Simulation summary

Mn24Co4Al (I-43m) was studied in DFT-PBE, where its net spin moment equals 0.00 Bohr magnetons per atom.

FePtNi6 (Pmm2) (+1% biaxial strain in the (010) plane) was studied in DFT-PBEsol, where its net spin moment equals 0.85 Bohr magnetons per atom.

NbVO4 (P2/m, #10) was studied in DFT-HSE06 (remark: not the ground state), where its net spin moment equals 0.00 Bohr magnetons per atom.

CrHfCN (Pm, #6) (using the CrTiCN cell parameters) was studied in DFT-PBE, where its net spin moment equals 0.00 Bohr magnetons per atom.

Within DFT (LDA), Fe3Co (Cmmm, #65) (+1.5% [010] uniaxial strain) is found to have a net spin moment of 2.30 Bohr magnetons per atom. In experiments on unstrained Fe0.75Co0.25 (alloy, Im-3m), the saturation moment per atom is 2.45 μB (magnetization).

FeCo2Ni (Cmmm, #65) (-1.5% equibiaxial strain in (001)) was studied in DFT (LDA), where its net spin moment equals 1.66 Bohr magnetons per atom.

ZrWFe2Si2 (Pm, #6) was studied in DFT-PBE, where its net spin moment equals 0.13 Bohr magnetons per atom.

CoZnO3 (R-3, #148) (+1% [0001] uniaxial strain) was studied in B3LYP, where its net spin moment equals 0.20 Bohr magnetons per atom.

Within DFT (LDA), VWS4 (P-3m1, #164) is found to have a net spin moment of 0.03 Bohr magnetons per atom.

ordered Hf0.5Ti0.5Cl3 (P312, #149) (pressure: 3 GPa) was studied in vdW-DF-C09, where its net spin moment equals 0.25 Bohr magnetons per atom.

MnZnO2 (Pmc2_1, #26) (-3% equibiaxial strain in (001)) was studied in PBE+U, where its net spin moment equals 1.25 Bohr magnetons per atom.

Within vdW-DF-C09, L11 CoPt is found to have a net spin moment of 1.06 Bohr magnetons per atom. When CoPt (L1_0, P4/mmm) is measured, the saturation moment per atom is 0.95 μB (sample only partially ordered, neutron diffraction).

Within DFT-r2SCAN, NaLaRu2O6 (Amm2, #38) (+3% equibiaxial strain in (001)) is found to have a net spin moment of 0.26 Bohr magnetons per atom.

MnNiTi2O6 (R3, #146) was studied in DFT-r2SCAN, where its net spin moment equals 0.00 Bohr magnetons per atom.

MnNi3 (P4/mmm, #123) (-0.8% [001] uniaxial strain) was studied in DFT-PBE, where its net spin moment equals 0.00 Bohr magnetons per atom. In the lab, unstrained MnNi3 (Cu3Au type, Pm-3m) shows a saturation moment per atom of 1.1 μB (0 K, ordered).

Cr4AlN3 (P63/mmc) was studied in DFT-PBE, where its net spin moment equals 0.81 Bohr magnetons per atom.